First-principles data

When Si3Ge2Sn (space group P3m1) is calculated with DFT-PBE (remark: doubtful: the gap is so narrow that the bands may be crossed or inverted), the theoretical smallest direct gap is 0.024 eV. When the (100) face of potassium magnesium arsenide KMgAs (space group P4/nmm, No. 129) (6.9 Å thick) is calculated with HSE06@PBE, the theoretical smallest direct gap is 1.336 eV. When the (001) surface of Ruddlesden-Popper Ba2PbO4 (space group I4/mmm) (13.4 Å film) is calculated with HSE06@PBE, the theoretical smallest direct gap is 2.756 eV. We ran DFT-r2SCAN on the tetragonal tungsten(VI) oxide (100) surface (space group P4/ncc, No. 130) (5.2 Å thick) and found that its theoretical smallest direct gap is 3.299 eV. When bulk WO3 (P21/c) is measured, the smallest direct gap is 3.5 eV (direct optical gap, photoelectrochemical). When the Hg3Zn2SeTe4 (11-20) surface (space group R3m, No. 160) (8.8 Å thick) is calculated with DFT-PBEsol, the theoretical smallest direct gap is 1.000 eV. When the B2NP (11-20) surface (space group R3m, No. 160) (8.7 Å thick) is calculated with vdW-DF-cx, the theoretical smallest direct gap is 0.934 eV. We ran HSE06@PBE on the (11-20) face of lithium yttrium sulfide LiYS2 (space group R-3m, No. 166) (3.9 Å thick) and found that its theoretical smallest direct gap is 4.278 eV. When the (10-10) face of scandium indium gallium oxide Sc2InGaO6 (space group P-3m1, No. 164) (11.7 Å thick) is calculated with DFT-HSE06, the theoretical smallest direct gap is 3.538 eV. When the SnGeO4 (100) surface (space group Cmmm, No. 65) (12.9 Å thick) is calculated with PBE0@PBE, the theoretical smallest direct gap is 3.100 eV. When the germanium-I (111) surface (16.6 Å slab, dangling bonds saturated with H) is calculated with DFT-PBE, the theoretical smallest direct gap is 0.184 eV. We ran HSE06@PBE on the lead zinc sulfide PbZnS2 (space group R3m, No. 160) and found that its theoretical smallest direct gap is 2.339 eV. When the lanthanum tungsten oxide La2WO6 (space group R-3, No. 148) is calculated with DFT-r2SCAN, the theoretical smallest direct gap is 3.361 eV. When the (10-10) face of cadmium zinc selenide CdZn2Se3 (space group P6_3mc, No. 186) (10.6 Å thick) is calculated with DFT-r2SCAN, the theoretical smallest direct gap is 1.781 eV. When the hexagonal germania (0001) surface (9.5 Å thick) is calculated with DFT (LDA), the theoretical smallest direct gap is 3.476 eV. Measurements on bulk GeO2 (hexagonal, quartz type, P3121) find a band gap of 6.6 eV. We ran rev-vdW-DF2 on Ge2Bi2Se5 (space group P-3m1) and found that its theoretical smallest direct gap is 0.303 eV. When the (110) face of Ta2O5 (tantala) (space group Cmmm, No. 65) (7.4 Å thick) is calculated with optB88-vdW, the theoretical smallest direct gap is 3.410 eV. As measured, bulk Ta2O5 (Amm2) has a band gap of 4.0 eV (powder, diffuse reflectance).